ordered Ge0.375Si0.625 (P3m1, trigonal), -3% (0001) biaxial strain, out-of-plane dimension fixed; GW (G0W0@PBE); theoretical lowest direct bandgap 1.375 eV
ordered Mg0.5Zn0.5O (R-3m, rhombohedral); GW (G0W0@PBE); theoretical lowest direct bandgap 4.586 eV; vs measured: Mg0.5Zn0.5O (alloy, P63mc): band gap 4.5 eV (film)
Rb2O6IBr (Cm); GW (G0W0@PBE); theoretical lowest direct bandgap 4.753 eV
Bi3SbTe6 (R3m, rhombohedral), biaxial ε_∥ = -0.5%, (0001) plane; HSE03; theoretical lowest direct bandgap 0.592 eV
SiO2 (I41/amd); DFT-LDA; theoretical lowest direct bandgap 6.281 eV; vs measured: SiO2 (P42/mnm): optical gap 8.75 eV (single crystal, 290 K, optical absorption threshold)
TiSi2O6 (C222, orthorhombic), -1.6% [010] uniaxial strain; HSEsol; theoretical lowest direct bandgap 5.953 eV
WMoSe2Te2 (P-6m2, hexagonal), biaxial ε_∥ = -0.75%, (0001) plane; PBE+D3(BJ); theoretical lowest direct bandgap 0.632 eV
stannite-type CZTSe; HSE06 hybrid DFT; theoretical lowest direct bandgap 0.476 eV; vs measured: Cu2ZnSnSe4 (tetragonal (kesterite or stannite), I-4): band gap 0.93 eV (300 K, spectroscopic ellipsometry)
h-BN-type magnesia; GW (G0W0@LDA); theoretical lowest direct bandgap 5.807 eV; vs measured: MgO (Fm-3m): band gap 7.8 eV
Sc2InYN4 (P4/mmm, tetragonal); DFT (PBEsol); theoretical lowest direct bandgap 0.208 eV
Ba2SnTiO6 (P4/mmm, tetragonal); DFT (PBEsol); theoretical lowest direct bandgap 2.089 eV
LiAsSe2 (R-3m, rhombohedral); HSE03; theoretical lowest direct bandgap 1.584 eV; vs measured: LiAsSe2 (Cc): optical gap 1.06 eV (at an unstated temperature)
chalcopyrite cadmium silicon arsenide; DFT (PBEsol); theoretical lowest direct bandgap 0.587 eV; vs measured: band gap 1.55 eV (chalcopyrite)
BaSrHf2O6 (Imm2, orthorhombic), at a pressure of 20 GPa; WC; theoretical lowest direct bandgap 4.131 eV
Y3AlN4 (P3m1, trigonal), in the In3AlN4 lattice; DFT-LDA; theoretical lowest direct bandgap 2.653 eV
MgBeZn2S4 (R3m, rhombohedral), -1.2% [1-100] uniaxial strain; DFT (PBEsol); theoretical lowest direct bandgap 2.610 eV